{"compound": "Mg2SnCdSe4", "space_group": "C2/m", "system": "biaxial ε∥ = +0.75%, (010) plane", "method": "GW (G0W0@PBEsol)", "calculated VBM–CBM gap [eV]": 0.71}
{"compound": "MgNiGe2", "space_group": "Cmcm", "method": "r2SCAN meta-GGA", "calculated VBM–CBM gap [eV]": 0.00}
{"compound": "bismuth oxytelluride (Bi2O2Te)", "space_group": "I4/mmm", "system": "shear strain of +4.5% between the [100] and [001] directions", "method": "GGA-PBEsol", "calculated VBM–CBM gap [eV]": 0.00}
{"compound": "C10H10Cl2HgN6O2", "space_group": "P-1", "method": "HSE06+D3", "calculated VBM–CBM gap [eV]": 3.94}
{"compound": "germanium diselenide (GeSe2)", "space_group": "I-42d", "system": "biaxial ε∥ = +0.8%, (001) plane", "method": "GGA-PBEsol", "calculated VBM–CBM gap [eV]": 1.33, "measured": "unstrained GeSe2 (amorphous): optical gap = 2.1 eV (298 K)"}
{"compound": "Ca2LaInS4", "space_group": "P2/m", "method": "HSE06 hybrid DFT", "calculated VBM–CBM gap [eV]": 0.44}
{"compound": "Zr2Te", "space_group": "Cmcm", "method": "HSE03", "calculated VBM–CBM gap [eV]": 0.00}
{"compound": "Sc3Hf2TaIr6", "space_group": "Cmmm", "method": "AM05+SOC", "calculated VBM–CBM gap [eV]": 0.00}
{"compound": "barium hexafluorostannate (BaSnF6)", "space_group": "Fm-3m", "system": "biaxial ε∥ = -1.6%, (111) plane", "method": "B3LYP", "calculated VBM–CBM gap [eV]": 8.30}
{"compound": "NiCu6Zn", "space_group": "P4/mmm", "system": "biaxial ε∥ = -0.75%, (001) plane", "method": "BLYP", "calculated VBM–CBM gap [eV]": 0.00}
{"compound": "Mo4GaPbC2", "space_group": "P-6m2", "system": "using the Mo4GaGeC2 cell parameters", "method": "GGA-PBEsol", "calculated VBM–CBM gap [eV]": 0.00}
{"compound": "RbO3I", "space_group": "R3m", "system": "using the KO3I cell parameters", "method": "HSE06 hybrid DFT", "calculated VBM–CBM gap [eV]": 3.53, "measured": "unstrained RbO3I (R3m): band gap = 4.0 eV (powder)"}
{"compound": "Pd2SeS3", "space_group": "P21", "method": "HSE06 hybrid DFT", "remark": "doubtful", "calculated VBM–CBM gap [eV]": 0.80}
{"compound": "SrCaCu4O4", "space_group": "I-4m2", "method": "TASK", "calculated VBM–CBM gap [eV]": 2.17}
{"compound": "MnRh2Al4", "space_group": "P4/mmm", "method": "r2SCAN+rVV10", "calculated VBM–CBM gap [eV]": 0.00}
{"compound": "La2YIn3S6", "space_group": "C2/m", "system": "under biaxial strain of +2.25% in the (010) plane, other dimensions fixed", "method": "HSE12", "calculated VBM–CBM gap [eV]": 2.27}